Computed values

hexagonal Lu (space group P63/mmc) was studied in DFT-r2SCAN, where its cell volume per atom equals 29.0 Å^3/atom. In experiments on it, the volume is 29.50 Å³/atom (diffraction).

Within HSEsol+SOC, tetragonal ordered BaMg2Zn0.5Cd0.5Au (space group P4mm) (1/1 SL) is found to have a cell volume per atom of 25.8 Å^3/atom.

Within DFT-r2SCAN, VRh3 (space group Pm-3m) is found to have a mass per unit volume of 11.07 g/cc, a mean nearest-neighbour distance of 2.672 Å, a unit-cell edge length a of 3.779 Å and a mean separation ⟨d⟩ between rhodium and its 12 closest neighbors of 2.672 Å. Experimentally, it has a = 3.795 Å (L1_2).

Within rVV10+SOC, tetragonal YbPtPb2 (space group P4/mmm) is found to have a cell volume per atom of 24.6 Å^3/atom.

MnVFeSi (space group I-4m2) (3 + 3 superlattice) was studied in SevenNet-0 (machine-learned potential), where its E_f equals -0.38 eV/atom.

Within DFT-PBEsol, orthorhombic CrN (space group Pnma) (remark: doubtful: two programs disagree under PBEsol) is found to have an optical reflectivity at a wavelength of 589 nm of 58.41 % and an extinction coefficient at 589 nm of 3.591.

Within rev-vdW-DF2, tetragonal NbMo2Al (space group P4/mmm) is found to have an average DOS within approximately ±0.4 eV of the Fermi level of 0.945 states/eV per atom.

Within DFT-r2SCAN, cubic YbPtSb (space group F-43m) is found to have a compression modulus of 95 GPa.

trigonal ordered Pd2Te0.5S0.5 (space group P-3m1) (2/2 SL) was studied in DFT-r2SCAN, where its compression modulus equals 128 GPa.

rhombohedral ordered InTe0.5Se0.5 (space group R3m) was studied in DFT-PBEsol, where its cell volume per atom equals 27.1 Å^3/atom.

Within DFT-r2SCAN, tetragonal ordered Cd0.5Hg0.5Se (space group P4/nmm) (2/2 SL) is found to have a cell volume per atom of 23.5 Å^3/atom.

Within DFT-PBEsol, Hf3Zr3Pt4Ni2 (space group Pm) (1 + 1 superlattice) is found to have a cell volume per atom of 17.7 Å^3/atom.